Simulation summary

At the rigid-ion Morse (force field) level, zinc aluminate spinel (-0.75% uniaxial strain along [110]) shows an atomic volume of 9.3 Å^3/atom. Measurements on unstrained ZnAl2O4 (Fd-3m) find a volume of 9.44 Å³/atom (diffraction).
According to PET-OMat-S (machine-learned potential), hexagonal delafossite YCuO$_2$ has a mean κ$_{lat}$ (T = 300 K) of 16.92 W/m-K, a basal-plane (⊥ c) lattice thermal conductivity at T = 300 K of 14.56 W/m-K, a phonon thermal conductivity along the c-axis at 300 K of 21.64 W/m-K and a Tr(κ$_L$)/3 at 300 K with zero isotopic mass variance of 17.03 W/m-K.
At the GGA-PBEsol level, ZrNiCuSi2 in I-4m2 shows a theoretical band gap of 0.00 eV.
According to HSE, intermetallic ZrAgGa in F$\bar{4}$3m, cubic (remark: doubtful: the gap is so narrow that the bands may be inverted) has a directional harmonic mean hole mass ⟨1/m$_h$*⟩⁻¹ of 0.130 m_0.
According to r²SCAN, Cs$_2$PbS$_2$O$_8$ in R$\bar{3}$m, rhombohedral has an atomic volume of 16.8 Å^3/atom.
At the r²SCAN level, rhombohedral BaTiO3 in R3m (+1.6% biaxial strain in the (0001) plane) shows a strain energy per atom of 6.370 meV per atom and a mean biaxial stress (tension positive) of 4.706 GPa.
At the DFT-LDA level, MgAl2Se4 in I-42m (remark: doubtful: it includes the strain energy of another functional's geometry) shows an energy difference ΔE with respect to the P$\bar{4}$2m phase of -0.44 meV per atom.
According to DFT-LDA, Ge5SSe2Te2 in R3m has an atomic volume of 22.9 Å^3/atom.
At the PET-OMat-S+D3(BJ) (machine-learned potential) level, cubic cadmium fluoride shows a mean κ$_{lat}$ (T = 300 K) of 3.524 W/m-K and a Tr(κ$_L$)/3 at 300 K with zero isotopic mass variance of 3.531 W/m-K. Measurements on CdF2 (Fm-3m) find a thermal conductivity of 4.4 W/(m K) (300 K, steady-state longitudinal heat flow).
According to TASK, Cd$_2$Si$_2$P$_3$Sb in C2, monoclinic has a theoretical direct band gap of 1.642 eV.
At the SOGGA level, LaYNb4Ru6 in I4/mmm shows a heat of formation of -0.20 eV atom⁻¹.
At the SevenNet-l3i5 (machine-learned potential) level, In$_3$Ga$_2$As$_5$ (indium gallium arsenide) in R3m, rhombohedral (-1.5% biaxial strain in the (0001) plane) shows a lowest zone-center optical phonon frequency (negative if imaginary) of 33.46 1/cm.
At the GGA-PBEsol level, La$_3$YLu$_2$Sb$_3$Bi$_3$ in Cm, monoclinic shows a polycrystalline longitudinal sound velocity of 3.523 km s⁻¹, a transverse sound velocity v$_t$ of the polycrystalline aggregate of 1.973 km s⁻¹ and an elastic-constant Debye temperature T$_D$ of 207.4 K.
At the r²SCAN level, MgZnS$_2$ (magnesium zinc sulfide) in Pna2$_1$, orthorhombic (+1% biaxial strain in the (001) plane, other dimensions held) (remark: without LO-TO splitting) shows a highest-frequency Γ mode without LO–TO splitting of 352 1/cm.
According to GGA-PBEsol, Cd$_2$SnSiAs$_4$ in I$\bar{4}$, tetragonal has a heat of formation of -0.09 eV atom⁻¹.
At the optB88-vdW level, Rb2LiIrCl6 in I4/m (remark: doubtful: it includes the strain energy of another functional's geometry) shows a heat of formation of -1.63 eV atom⁻¹.
According to DD-r2SCANH, MgAg2GeS4 in P-42m has a theoretical direct band gap of 1.960 eV.
At the r²SCAN level, Cd$_4$Mg$_2$Se$_3$STe$_2$ in C2, monoclinic shows a directional harmonic mean hole mass ⟨1/m$_h$*⟩⁻¹ of 0.345 m_0.
According to MGGAC, MgSn2S2Se in I4/mmm has a conduction-band effective mass of 0.35 m_0.
At the HSE level, tolovkite (IrSbS) shows a theoretical band gap of 2.20 eV.
At the GGA-PBEsol level, B$_5$PAsSb$_3$ in R3m, rhombohedral shows an atomic volume of 15.7 Å^3/atom.
At the r²SCAN level, AlBNP in Pmc2$_1$, orthorhombic (+3% biaxial strain in the (100) plane) shows a strain energy per atom of 23.50 meV per atom and a mean biaxial stress (tension positive) of 10.54 GPa.
According to PET-MAD-S 1.6 (machine-learned potential), NaLiMg2I6 in Cm (remark: without LO-TO splitting) has a highest-frequency Γ mode without LO–TO splitting of 290 1/cm.
At the r²SCAN level, NiAuAl2 in P3m1 shows an atomic volume of 14.7 Å^3/atom.